DFT results

HfSiO [P4/nmm, tetragonal] was studied in DFT (PBEsol), where its bulk modulus B0 equals 191 GPa. Ni2Si [I4/mmm] was studied in DFT (r2SCAN), where its density of states within about 0.2 eV of the Fermi energy equals 0.377 states/eV per atom and its Fermi-surface average of vF equals 6.893 10⁵ m/s. Within DFT (PBE), TiN (P = 4.5 GPa) is found to have a density of states within about 0.2 eV of the Fermi energy of 0.417 states/eV per atom and a Fermi-surface average of vF of 7.106 10⁵ m/s. L12 ZrAl3 was studied in DFT (PBEsol), where its density of states within about 0.2 eV of the Fermi energy equals 0.447 states/eV per atom, its Hill shear modulus equals 71.33 GPa, its modulus of elasticity (Hill average) equals 175.8 GPa, its C11 equals 189.5 GPa, its C12 equals 69.27 GPa and its C44 equals 79.97 GPa. Measurements on ZrAl3 (I4/mmm) find a Young's modulus of 200 GPa (295 K, Berkovich nanoindentation). CsCl-type RhIn [Pm-3m] was studied in DFT (PBEsol), where its lattice parameter a equals 3.185 Å, its crystal density equals 11.19 g/cm^3 and its mean distance to the closest neighbouring atom equals 2.759 Å. When it is measured, a = 3.2 Å (CsCl type (B2)). gamma-CuI [F-43m] was studied in DFT (PBE), where its conduction-band effective mass equals 0.15 m_0. Experiment gives it an electron mass of 0.3 m_e (γ, zincblende). Within DFT (r2SCAN), cubic BAs [F-43m] (+1.5% biaxial strain in the (001) plane) is found to have a harmonic average of the effective mass of holes over crystal directions of 0.210 m_0, an E_strain of 5.747 meV atom⁻¹ and a ⟨σ∥⟩ (tension positive) of 4.649 GPa. Heusler LiPd2Ge [Fm-3m, cubic] was studied in DFT (r2SCAN), where its atomic volume equals 13.7 Å³ per atom.